Q: What does DFT-r2SCAN give for V substituting for Hf in Ba2YHfO6 in Fm-3m (1 in 4) (remark: doubtful: the cells may be in different spin or electronic states, so their differences needn't come from the stated change)?
A: The substitution energy is 1.2 eV.

Task: estimate the DFT-HSE06 result for the (001) facet of CaSn2Bi2 intermetallic in Cmcm, orthorhombic (6.9 Å thick film).
Answer: density of states within about 0.2 eV of the Fermi level 0.435 states/eV per atom

Task: estimate the DFT-r2SCAN result for Cu4PtAg4 intermetallic in I4/mmm, tetragonal.
Answer: formation energy 0.0 eV per atom

Task: estimate the DFT-PBEsol result for Mo8Ru intermetallic in I4/mmm, tetragonal.
Answer: density of states within about 0.2 eV of the Fermi level 0.947 states/eV per atom, shear modulus (Hill average) 116.9 GPa, Young's modulus (Hill average) 308.2 GPa, elastic constant C11 467.1 GPa, elastic constant C12 189.3 GPa and elastic constant C13 190.2 GPa

Task: estimate the TPSS result for the (100) surface of KBiO2 in C2/c (12.8 Å film).
Answer: ionization potential 5.1 eV

Task: estimate the r²SCAN+SOC result for Zr2PdAl3 in R-3m.
Answer: density of states within about 0.4 eV of the Fermi level 0.799 states/eV per atom

Q: What does DFT-PBEsol give for Ga substituting for B in Pd5Cu5B2 in F-43m (1 in 4)?
A: The substitution energy is 0.1 eV.

Q: What does vdW-DF2 give for the (100) facet of indium gallium phosphide In4GaP5 in I-4m2, tetragonal (4.1 Å thick film)?
A: The electron affinity is 4.2 eV.

Q: What does DFT-r2SCAN give for FePdPt3 intermetallic in P-1, triclinic?
A: The density is 16.81 g/cm³, the mean distance to the nearest neighbour is 2.677 Å, the lattice constant a is 4.760 Å, the lattice constant b is 5.495 Å, the lattice constant c is 6.175 Å and the mean distance from Pt to its 12 nearest neighbours is 2.754 Å.

Task: estimate the DFT-PBEsol result for the (100) surface of Cd2SnSiAs4 in I-4 (9.0 Å film).
Answer: ionization potential 4.8 eV

Task: estimate the DFT-PBEsol result for the (110) facet of calcium chromium oxide Ca2Cr3O8 in C2/m, monoclinic (10.2 Å thick film).
Answer: density of states within about 0.2 eV of the Fermi level 0.432 states/eV per atom, spin polarisation near the Fermi level 100 % and largest spin moment on one atom 2.009 μB

Task: estimate the DFT-r2SCAN result for the neutral Ir self-interstitial (Ir_{i}) in Ba2Ir3AgSn4 intermetallic in P-4m2, tetragonal (30-site supercell) (remark: doubtful: the result may have an error that comes from the set-up or the analysis).
Answer: largest shift of a host atom 2.627 Å

Q: What does DFT-r2SCAN give for the (100) facet of LaSc2Al2 intermetallic in P4/mbm, tetragonal (12.8 Å thick film)?
A: The mean distance to the nearest neighbour is 2.970 Å, the distance between the film's outermost nuclei is 11.34 Å and the shortest distance between two atoms is 2.910 Å.

Q: What does PBEsol+DMFT give for the (010) facet of CoPt5 intermetallic in Cmmm, orthorhombic (11.6 Å thick film)?
A: The largest lasting moment of a d shell in the paramagnet is 1.811 μB and the largest instantaneous moment of a d shell is 2.006 μB.

Q: What does DFT-r2SCAN give for a neutral Ta antisite on the In site (Ta_{In}) in manganese indium tantalum oxide Mn2InTaO6 in R3, rhombohedral (40-atom supercell, elemental reference states)?
A: The formation energy is -0.5 eV.

Q: What does DFT (LDA) give for the (11-20) facet of yttrium iridium oxide YIr2O6 in P-31m, trigonal (7.8 Å thick film) (remark: not the ground state; doubtful: the cells may differ in a second way, such as a distortion that only some of them made, so their differences needn't come from the stated change)?
A: The net magnetic moment is 0.0 μB per atom.

Q: What does DFT-PBEsol give for Fe substituting for Al (site 1 of 2) in D022 TaAl3 in I4/mmm (1 in 27)?
A: The density of states within about 0.4 eV of the Fermi level is 0.292 states/eV per atom, the spin polarisation near the Fermi level is -17.62 %, the net spin moment of the cell is 3.267 μB and the largest spin moment on one atom is 2.609 μB.

Task: estimate the DFT-HSE06 result for SrPb2O2Cl2 in C2/m, monoclinic.
Answer: calculated widest gap near the Fermi level 3.375 eV and calculated gap between filled and empty levels 3.375 eV

Q: What does DD-RSH-CAM give for the bismuth indium selenide Bi3InSe6 in Cm, monoclinic?
A: The calculated widest gap near the Fermi level is 0.862 eV and the calculated gap between filled and empty levels is 0.862 eV.
As measured, Bi1.5In0.5Se3 (alloy, R-3m) has a band gap of 0.6 eV (film, optical).

Q: What does PBEsol+DMFT give for the (101) facet of Ru4FeIr4 intermetallic in I4/mmm, tetragonal (6.8 Å thick film)?
A: The largest lasting moment of a d shell in the paramagnet is 1.902 μB, the largest instantaneous moment of a d shell is 2.461 μB and the mass enhancement of the quasiparticles is 1.904.

Task: estimate the DFT-PBEsol result for a Ta-on-Mo substitution (Ta_{Mo}) in magnesium scandium molybdenum oxide MgScMoO4 in Imma, orthorhombic (doped with 12.5% tantalum) (remark: doubtful: the cells may differ in a second way, such as a distortion that only some of them made, so their differences needn't come from the stated change).
Answer: density of states within about 0.4 eV of the Fermi level 0.343 states/eV per atom

Q: What does r²SCAN+SOC give for CsYbS2 in R-3m (remark: 4f levels left out)?
A: The calculated widest gap near the Fermi level is 2.440 eV and the calculated gap between filled and empty levels is 2.440 eV.

Task: estimate the PET-OMat-S (machine-learned potential) result for BaSrCa2Zn4Sn4 in C2/m, monoclinic.
Answer: formation energy -0.5 eV per atom

Q: What does DFT-PBEsol give for Sr3Ga2As4 in C2/c?
A: The calculated band gap is 0.6 eV.